## Bi1 Sb1 Se1 Te2 in R3m, #160
GW (G0W0@PBE) results
remark: doubtful: the gap is so narrow that the bands may be crossed or inverted
calculated band gap: 0.12 eV

## anatase TiO2 in I41/amd
GW (G0W0@PBE) results
calculated band gap: 3.50 eV
measured: band gap 3.2 eV (anatase)

## Mg1 O3 Zn2 in P-3m1, #164, at 12 GPa
PBE+D4 results
remark: without LO-TO splitting
highest optical phonon frequency at Γ: 599 cm⁻¹

## Eu2 F18 Mg7 in P-1, #2
PBE+U results
magnetic moment per atom: 0.52 Bohr magnetons per atom

## Cu1 In1 O6 Si2 in C2/c, #15
GGA-PBEsol results
electron effective mass m*: 0.77 m0

## In2CN in R-3m
RPBE results
DOS within ~0.2 eV of E_F: 0.450 states/eV per atom
mean Fermi speed: 4.810 10⁵ m/s

## NaCl-type silver monochloride
PET-OMat-S (machine-learned potential) results
remark: without LO-TO splitting
highest optical phonon frequency at Γ: 95 cm⁻¹
measured: highest zone-centre phonon 105 cm⁻¹ (290 K, far-infrared reflection)

## O4 Si1 Sn1 in P-6m2, #187
HSE results
calculated band gap: 4.87 eV

## Au1 Cu1 Li1 Tl1 in F-43m, #216
PET-OMat-S (machine-learned potential) results
E_f: -0.16 eV/atom

## W2Mo2Se5Te3 in P3m1, +3.6% shear strain between [11-20] and [1-100]
PBE+D3(BJ) results
remark: doubtful: the gap is so narrow that the bands may be inverted
hole effective mass (harmonic mean over directions): 1.171 m0

## Nb1 Se6 Te2 W3 in Pm, #6, +1.6% uniaxial strain along [010]
PBE+D3(BJ) results
remark: doubtful
DOS within ~0.4 eV of E_F: 0.275 states/eV per atom

## cubic Laves phase MgZn₂
MACE-MPA-0 (machine-learned potential) results
remark: without LO-TO splitting
highest optical phonon frequency at Γ: 231 cm⁻¹

## Mo2 S8 V1 W1 in Pmm2, #25, +1.5% biaxial strain in the (001) plane
PBE+D3(BJ) results
a: 3.196 Å
length of lattice vector b: 12.05 Å
c-axis length: 5.439 Å
ρ: 5.417 g/cm3
avg. NN distance r_NN: 2.377 Å
shortest center-to-vertex distance in the V coordination polyhedron: 2.349 Å

## CuPt-ordered In2PAs in R3m
PBE+D4 results
atomic volume: 27.3 Å³/atom

## As3 Hg4 K1 in P4/mmm, #123
PET-OMat-S (machine-learned potential) results
remark: doubtful: it relaxed to a cell whose proportions differ from the given one's by over 8%
atomic volume: 27.2 Å³/atom

## Fe3CoB2 in Fmm2, +1.6% biaxial strain in the (010) plane
GGA-PBEsol results
magnetic moment per atom: 0.96 Bohr magnetons per atom